Calculated properties

LDA run on MgZn3O4 in Amm2 finished: calculated minimum direct band gap = 1.315 eV; vs experimental value: MgZn3O4 (alloy, P63mc): band gap 3.83 eV (film, optical absorption)
mBJ run on perovskite potassium zinc trifluoride in No. 221, +3% biaxial strain in the (001) plane, other dimensions held finished: calculated minimum direct band gap = 8.802 eV
TASK run on ordered In₀.₈Al₀.₂Sb in No. 160 finished: calculated minimum direct band gap = 0.757 eV
DD-RSH-CAM run on Be2 F6 Mg1 in No. 162 finished: calculated minimum direct band gap = 15.56 eV
BEEF-vdW run on Cd1 Hg1 S1 Se3 Zn2 in No. 8, +0.75% biaxial strain in the (001) plane finished: calculated minimum direct band gap = 0.291 eV
GW (G0W0 from PBEsol) run on hexagonal trilithium phosphide, at 12 GPa finished: calculated minimum direct band gap = 2.812 eV
PBE0 run on Be1 Ca1 O4 Zn2 in No. 121 finished: calculated minimum direct band gap = 4.636 eV, modulus of rigidity (Hill average) = 40.38 GPa, Young's modulus E in the Hill approximation = 107.7 GPa, elastic stiffness constant C11 = 269.9 GPa, elastic stiffness constant C12 = 108.8 GPa, elastic stiffness constant C13 = 121.9 GPa
GGA-PBEsol run on Ba4SbICl4 in Cm, +0.5% uniaxial strain along [010] finished: calculated minimum direct band gap = 1.594 eV
optB88-vdW run on Cl2 S1 Sr2 in No. 164 (remark: doubtful: it relaxed to a cell whose proportions differ from the given one's by over 8%) finished: calculated minimum direct band gap = 4.005 eV
r²SCAN run on F2 H1 Tl1 in No. 166, +1% uniaxial strain along [0001] finished: calculated minimum direct band gap = 4.773 eV
rVV10 run on C2 Hg1 N2 Te2 in No. 14 finished: calculated minimum direct band gap = 1.441 eV
r²SCAN run on K5AuO2S in P4/mmm finished: calculated minimum direct band gap = 1.834 eV